1. ZrGe2O6 (space group C2/c): HSEsol calculated widest gap in the density of states around E_F 5.963 eV, calculated energy separation between the highest filled and lowest empty states 5.963 eV
2. zircon (ZrSiO4), cerium on the zirconium site, site fraction 1/6: LAK calculated widest gap in the density of states around E_F 2.424 eV, calculated energy separation between the highest filled and lowest empty states 2.424 eV; vs experimental value: undoped ZrSiO4 (I41/amd): band gap 7.1 eV (estimate from synchrotron-excited luminescence spectra)
3. MoWS3Se (space group Imm2): rVV10 calculated widest gap in the density of states around E_F 0.616 eV, calculated energy separation between the highest filled and lowest empty states 0.616 eV
4. yttrium cadmium bismuth oxide YCd2BiO6 (space group R3): BLYP calculated widest gap in the density of states around E_F 1.600 eV, calculated energy separation between the highest filled and lowest empty states 1.211 eV
5. AlGa3SeTe5 (space group Cm), nitrogen on the selenium site, site fraction 1/5: HSE06 hybrid DFT calculated widest gap in the density of states around E_F 1.366 eV, calculated energy separation between the highest filled and lowest empty states 0.000 eV
6. In3Al3PAs5 (space group R3), neutral In vacancy, 24-atom cell: r2SCAN+D3(BJ) (remark: doubtful) calculated widest gap in the density of states around E_F 0.969 eV
7. beta-GaCuO2: HSE06 hybrid DFT calculated widest gap in the density of states around E_F 0.964 eV, calculated energy separation between the highest filled and lowest empty states 0.964 eV; vs experimental value: band gap 1.47 eV (powder, diffuse reflectance absorption edge)
8. α-quartz GeO2 (space group P3121): mBEEF calculated widest gap in the density of states around E_F 4.148 eV, calculated energy separation between the highest filled and lowest empty states 4.148 eV; vs experimental value: band gap 6.6 eV (hexagonal, quartz type)
9. α-As2Te3 (space group C2/m), tantalum on the arsenic site (6-fold site), site fraction 1/12: r2SCAN+D3(BJ) (remark: doubtful: the moment doesn't fit the electron count, so bands are partly filled on this k-mesh) calculated widest gap in the density of states around E_F 0.341 eV, calculated energy separation between the highest filled and lowest empty states 0.000 eV; vs experimental value: undoped As2Te3 (C2/m): band gap 1.0 eV (298 K)
10. delafossite AlCuO2 (space group R-3m), bromine on the oxygen site, site fraction 1/14: PBEsol+U calculated widest gap in the density of states around E_F 1.123 eV, calculated energy separation between the highest filled and lowest empty states 0.000 eV
11. magnesium aluminum oxide MgAl4O7 (space group C2/c), neutral aluminum self-interstitial, 48 atoms per supercell: HSE06 hybrid DFT calculated widest gap in the density of states around E_F 2.307 eV, calculated energy separation between the highest filled and lowest empty states 1.500 eV, net μ_spin per cell 1 μ_B, largest local spin magnetic moment μ_spin 0.090 μ_B
12. Pu2O2S (space group P-3m1): HSE12s calculated widest gap in the density of states around E_F 0.817 eV, calculated energy separation between the highest filled and lowest empty states 0.817 eV, largest local spin magnetic moment μ_spin 4.340 μ_B
13. La3BiO6 (space group R-3), Sr substituting for La, 1 in 12: DFT (PBEsol) calculated widest gap in the density of states around E_F 2.253 eV, calculated energy separation between the highest filled and lowest empty states 0.210 eV
14. anatase TiO2: B3LYP calculated widest gap in the density of states around E_F 3.948 eV, calculated energy separation between the highest filled and lowest empty states 3.948 eV; vs experimental value: band gap 3.3 eV (anatase, approximate value)
15. strontium copper oxide SrCu2O2 (space group I4_1/amd), scandium on the copper site, site fraction 1/12: PBE0 calculated widest gap in the density of states around E_F 1.754 eV, calculated energy separation between the highest filled and lowest empty states 1.459 eV; vs experimental value: SrCu2O2 (I41/amd): optical gap 3.34 eV (at an unstated temperature, by spectroscopic ellipsometry, on a polycrystal)
16. palladium tin sulfide PdSnS4 (space group C2/m): sX-LDA calculated widest gap in the density of states around E_F 0.682 eV, calculated energy separation between the highest filled and lowest empty states 0.682 eV
17. KTlSe2 (space group I4/mcm), Pb substituting for Tl, 1 in 8: SCAN+rVV10 calculated widest gap in the density of states around E_F 0.579 eV, calculated energy separation between the highest filled and lowest empty states 0.000 eV
18. rubidium potassium phosphide RbK2P (space group Fm-3m): HSE06 hybrid DFT calculated widest gap in the density of states around E_F 1.642 eV, calculated energy separation between the highest filled and lowest empty states 1.642 eV
19. 4H-SiC, iron on the silicon site (site 2 of 2), site fraction 1/16: RS-DDH calculated widest gap in the density of states around E_F 2.287 eV, calculated energy separation between the highest filled and lowest empty states 2.287 eV; vs experimental value: undoped SiC (4H polytype, P63mc): band gap 3.26 eV
20. Pb6SSe2Te3 (space group P1), bismuth on the tellurium site (site 2 of 3), site fraction 1/6: HSE06 hybrid DFT calculated widest gap in the density of states around E_F 0.409 eV, calculated energy separation between the highest filled and lowest empty states 0.000 eV
21. PbAl2TiO6 (space group C2/c): B3LYP calculated widest gap in the density of states around E_F 5.256 eV, calculated energy separation between the highest filled and lowest empty states 5.256 eV
22. manganese oxide MnO (space group R-3m), bismuth on the manganese site, -3.6% biaxial strain in the (0001) plane, 1/14 doping: HSE06 hybrid DFT calculated widest gap in the density of states around E_F 2.545 eV, calculated energy separation between the highest filled and lowest empty states 0.000 eV, net μ_spin per cell 6 μ_B, largest local spin magnetic moment μ_spin 4.518 μ_B; vs experimental value: undoped MnO (Fm-3m): band gap 3.9 eV
23. wurtzite-derived Mg2PN3, antimony on the magnesium site, 6.25% Sb substitution: WC (remark: doubtful) calculated widest gap in the density of states around E_F 0.729 eV; vs experimental value: undoped Mg2PN3 (Cmc21): band gap 5.0 eV (powder, diffuse reflectance)
24. Rb2MgMnF6 (space group P4/mmm), Ca substituting for Mg, 1 in 4: DD-r2SCANH (remark: not the ground state) calculated widest gap in the density of states around E_F 8.391 eV, calculated energy separation between the highest filled and lowest empty states 8.391 eV, net μ_spin per cell 20 μ_B, largest local spin magnetic moment μ_spin 4.485 μ_B
25. Cd2MgSSe2 (space group Cm): HSE06 hybrid DFT calculated widest gap in the density of states around E_F 2.189 eV, calculated energy separation between the highest filled and lowest empty states 2.189 eV
26. CsLaSTe (space group R3m), neutral Cs vacancy, 28-atom cell: vdW-DF-C09 calculated widest gap in the density of states around E_F 1.750 eV, calculated energy separation between the highest filled and lowest empty states 0.000 eV
27. BaZrO3 (space group R-3c), Sb substituting for Zr, 1 in 6: HSE06 hybrid DFT calculated widest gap in the density of states around E_F 3.052 eV, calculated energy separation between the highest filled and lowest empty states 1.149 eV, net μ_spin per cell 1 μ_B, largest local spin magnetic moment μ_spin 0.358 μ_B; vs experimental value: undoped BaZrO3 (cubic perovskite, Pm-3m): band gap 5.3 eV
28. rhombohedral KNbO3 (space group R3m), Cd substituting for Nb, 1 in 7: r2SCAN+rVV10 calculated widest gap in the density of states around E_F 2.856 eV, calculated energy separation between the highest filled and lowest empty states 0.452 eV
29. ordered PbS0.25Se0.75 (space group P4/mmm), neutral selenium self-interstitial, 32 atoms per supercell: DFT-LDA calculated widest gap in the density of states around E_F 0.212 eV, calculated energy separation between the highest filled and lowest empty states 0.212 eV
30. α-UO3 (space group P-3m1), phosphorus on the oxygen site (2-fold site), site fraction 1/27: r2SCAN meta-GGA calculated widest gap in the density of states around E_F 0.487 eV, calculated energy separation between the highest filled and lowest empty states 0.000 eV; vs experimental value: UO3 (P-3m1): band gap 2.26 eV (film, UV-vis spectroscopy)
31. CsBrF6 (space group R-3m), iodine on the bromine site, site fraction 1/4: HSE06 hybrid DFT calculated widest gap in the density of states around E_F 4.500 eV, calculated energy separation between the highest filled and lowest empty states 4.500 eV
32. YSc5InN7 (space group Cm), neutral N vacancy (site 6 of 7), 28-atom cell: HLE17 calculated widest gap in the density of states around E_F 0.604 eV, calculated energy separation between the highest filled and lowest empty states 0.000 eV